Calculated properties

Formula & Symmetry & System & measured & Theory & Remark & Computed E_gap [eV] \\
\hline
Li2MnSnSe4 & I-4 & - & Li2MnSnSe4 (orthorhombic): band gap 2.03 eV & RS-DDH & - & 2.7 \\
Ge3HfO8 & #10 & - & - & DFT-LDA & - & 1.6 \\
Zn8S6TeSe & #6 & - & - & r2SCAN0+SOC & - & 3.8 \\
BeMgSn2P4 & I-42m & on the lattice of BeMgSn2As4 & - & DFT-LDA & - & 0.3 \\
YLu5WO12 & #1 & - & - & hybrid DFT (HSE06) & - & 4.4 \\
BeZnSeTe & #160 & - & - & DSH & - & 2.8 \\
B1 NaCl & - & +0.8% (110) biaxial strain & unstrained NaCl (Fm-3m): band gap 8.5 eV & QSGW & - & 9.3 \\
FeMn2Pt2Ni4 & #71 & - & - & BEEF-vdW & not the ground state & 0.0 \\
SnPtS2Te2 & #156 & biaxially strained by +2% in the (0001) plane, cell otherwise fixed & - & optB88-vdW & - & 0.0 \\
Li3MoO3F3 & R3 & +2% biaxial strain in the (0001) plane, other dimensions held & - & DFT (PBEsol) & - & 4.0 \\
ordered Al0.5Ga0.5 & #8 & - & - & vdW-DF3-opt2 & - & 0.0 \\
wurtzite CdSe & - & +0.75% [11-20] uniaxial strain & unstrained CdSe (P63mc): band gap 1.73 eV (bulk) & TPSSh & - & 1.4 \\
Be2C3 & #58 & +1.2% [010] uniaxial strain & - & hybrid DFT (HSE06) & - & 1.8 \\
HfSSe & #156 & at a pressure of 4 GPa & - & rVV10 & - & 0.2 \\
In2Ga2AsP3 & #156 & using the In2Al2AsP3 cell parameters & - & DFT (PBEsol) & doubtful: the gap is so narrow that the bands may be crossed or inverted & 0.1 \\
LaYGeSe & #160 & - & - & DFT (PBEsol) & - & 0.0 \\
romarchite (SnO) & - & [110] axis strained by -3%, remaining dimensions unchanged & unstrained SnO (P4/nmm): band gap 0.7 eV (indirect, optical absorption) & HSEsol & - & 0.0 \\
zinc-blende MgSe & F-43m & +2.25% biaxial strain in the (111) plane & unstrained MgSe (zincblende, F-43m): band gap 4.0 eV & hybrid DFT (HSE06) & - & 3.3 \\
Zr2NiSb & #38 & - & - & DFT (r2SCAN) & - & 0.0 \\
Co4Mn3Fe & Im-3m & - & - & SCAN+rVV10 & - & 0.0 \\
Ba2CdB2O6 & #12 & - & - & HISS & - & 6.1 \\
MgIn3 & #221 & - & - & hybrid DFT (HSE06) & - & 0.0 \\
hexagonal Ge2Bi2Te5 & #164 & - & - & evGW0@PBEsol & - & 0.9 \\
MAX-phase Nb2GaC & - & +1.5% (0001) biaxial strain & - & hybrid DFT (HSE06) & - & 0.0 \\
Rb4Li2BiSb & #38 & [001] axis strained by +3%, remaining dimensions unchanged & - & rev-vdW-DF2 & - & 0.4 \\
GeSn6C & #156 & biaxially strained by +2.4% in the (0001) plane, cell otherwise fixed & - & hybrid DFT (HSE06) & - & 0.0 \\
NbO & #166 & using the VO cell parameters & unstrained NbO (NaCl type, Pm-3m): band gap 0 eV (a metal, no gap) & DFT (r2SCAN) & - & 0.0 \\
BeCd3Te4 & #8 & - & - & hybrid DFT (HSE06) & - & 1.9 \\
Ag3VS2Te2 & #35 & - & - & SCAN & - & 0.5 \\
Sn3S4Se2 & C2/m & -3% uniaxial strain along [010] & - & PBEsol+D3(BJ) & - & 0.5 \\
Ba4Sn2SeS7 & #1 & - & - & LDA (VWN) & - & 1.9 \\
V3Sn & #123 & - & V3Sn (Pm-3n): band gap 0 eV (a metal, no gap) & hybrid DFT (HSE06) & - & 0.0 \\